hexagonal Na$_{3}$Ba$_{3}$Sb$_{2}$Bi (P-62m), +1.2% shear deformation between [11-20] and [0001] by r2SCAN -> calculated smallest direct gap 1.127 eV
Hf3ZrS5Te3 (P3m1), +2.4% biaxial strain in the (0001) plane by sX-LDA (remark: doubtful: the gap is so narrow that the bands may be crossed or inverted) -> calculated smallest direct gap 0.468 eV
rhombohedral cesium hexafluorobromate(V) (CsBrF$_{6}$) (R-3m) by RS-DDH -> calculated smallest direct gap 7.188 eV
C18H10Cl2O2S2 (P-1), +0.75% uniaxial strain along [100] by DD-PBE0 -> calculated smallest direct gap 2.951 eV [measured: unstrained C18H10Cl2O2S2 (P-1): optical gap 2.08 eV (295 K, optical spectroscopy)]